Simulation summary

r2SCAN+U gives Li2Mn3F12 (P-1) a magnetization M of 0.6 μB/atom.
DFT (r2SCAN) predicts that ScRh₃B (P6₃/mmc, no. 194) (spin-restricted) has a crystal density of 8.57 g/cm3, a cohesive energy (E_coh) of 5.95 eV per atom and a total density of states (TDOS) at E_F of 0.505 per eV per atom.
DFT (r2SCAN) gives BaTiS3 (C2221) a magnetization M of 0.0 μB/atom.
hybrid DFT (HSE06) predicts that KTa(BO₃)₂ (R3̄m, no. 166) has a calculated minimum direct band gap of 4.60 eV.
r2SCAN+rVV10 predicts that platinum(II) fluoride (Immm, no. 71) has a bulk modulus K of 76 GPa.
DFT (r2SCAN) predicts that Al₂Cr₂S₅ (R3̄m, no. 166) has a maximum local magnetic moment of 3.42 Bohr magnetons, a magnetization of 0.00 T, a magnitude of the spin polarization at the Fermi level of 0.0 % and an E(lowest non-FM order) − E(FM) of -46 meV per magnetic atom.
r2SCAN+U gives ScHf₂V₂F₁₅ (R3c, no. 161) (remark: the magnetic order is undecided) a magnetization M of 0.0 μB/atom.
r2SCAN+U predicts that ferrous dititanate (Cmcm, no. 63) has a magnetization M of 0.0 μB/atom.
In experiments on TiO2 (P42/mnm), the formation enthalpy is -945 kJ/mol (rutile, 298.15 K). r2SCAN+rVV10 gives rutile (titanium(IV) oxide) a formation enthalpy of -3.4 eV per atom.
DFT (r2SCAN) predicts that Re₂Pt (Pnma, no. 62) has a volume per atom of 15 Å³/atom.
Measurements on CsMnF4 (P4/n) find an ordered moment of 4 μB (for Mn, 2.2 K, neutron powder diffraction). r2SCAN+U+rVV10 predicts that CsMnF₄ (R3̄, no. 148) has a maximum local magnetic moment of 3.22 Bohr magnetons, a magnetization of 0.44 T and an E(lowest non-FM order) − E(FM) of 8 meV per magnetic atom.
r2SCAN+rVV10 gives elpasolite Cs₂NaLuF₆ a magnetization M of 0.0 μB/atom.
DFT (r2SCAN) gives CeAuSb (P63/mmc) a calculated E_g of 0.0 eV.
DFT (r2SCAN) predicts that Mn2CrCl6 (Pnnm) has a formation enthalpy of -1.5 eV per atom.
DFT (r2SCAN) gives Ba₂YbSbO₆ (Fm3̄m, no. 225) a maximum local magnetic moment of 0.93 Bohr magnetons.
DFT (PBE) gives sodium tetrathiotantalate (R3c, no. 161) a volume per atom of 24 Å³/atom.
DFT (r2SCAN) gives TmAgSn₂Te₄ (Cmmm, no. 65) (remark: 4f moments left out) a magnetization M of 0.0 μB/atom.
r2SCAN+rVV10 gives KPt₃BiS₂ (R3̄m, no. 166) a crystal density of 8.92 g/cm3, a signed distance to the hull of all other phases (positive above) of 219 meV/atom, a cohesive energy (E_coh) of 4.40 eV per atom and a total density of states (TDOS) at E_F of 0.69 per eV per atom.
r2SCAN+rVV10 predicts that HfVF₈ (C2/c, no. 15) has a bulk modulus K of 42 GPa.
DFT (r2SCAN) gives Ca₄La₂Co₉Ni₄Sb (I4/mcm, no. 140) a volume per atom of 19 Å³/atom.
hybrid DFT (HSE06) gives RbAu2As (Pnma) a calculated minimum direct band gap of 2.04 eV.
DFT (PBE) predicts that NaFe₃O₅ (P2₁, no. 4) has a magnetization M of 0.0 μB/atom.
PBEsol+DMFT at 600 K predicts that ScCr(BO₃)₂ (R3̄, no. 148) (double counting: following, kelvin: 600) has a proportion of states on the magnetic ions at the poorer edge of the DMFT band gap, defined as 0 if the gap is absent or set by a broad band of 73 % and a DMFT average long-lived local moment per Cr atom of 3.0 Bohr magnetons.
r2SCAN+rVV10 gives Y₃Br₄ (P2₁/m, no. 11) a formation enthalpy of -1.7 eV per atom.
r2SCAN+U+rVV10 predicts that tungsten(VI) oxytetrafluoride (P4/n, no. 85) (spin-restricted) has a calculated minimum direct band gap of 5.20 eV.
DFT (r2SCAN) gives LiOsWO₆ (P312, no. 149) a volume per atom of 10 Å³/atom.
DFT (r2SCAN) gives CuIrO₄ (Cmmm, no. 65) a volume per atom of 10 Å³/atom.
DFT (r2SCAN) gives Cu₂Be₇Te₈ (P4̄m2, no. 115) a magnetization M of 0.0 μB/atom.
DFT (r2SCAN) predicts that Sc2CuGa3 (Pmm2) has a magnetization M of 0.0 μB/atom.
DFT (r2SCAN) predicts that TaV4P5 (P-6m2) has a shear modulus G of 117 GPa and a Young's modulus of 290 GPa.
DFT (PBE) gives zirconium monogermanide (Fm3̄m, no. 225) a crystal density of 6.62 g/cm3, a signed distance to the hull of all other phases (positive above) of 63 meV/atom, a cohesive energy (E_coh) of 5.72 eV per atom and a total density of states (TDOS) at E_F of 0.23 per eV per atom.
DFT (r2SCAN) predicts that Co3Ni2Be4P (R-3m) has a magnetization M of 0.0 μB/atom.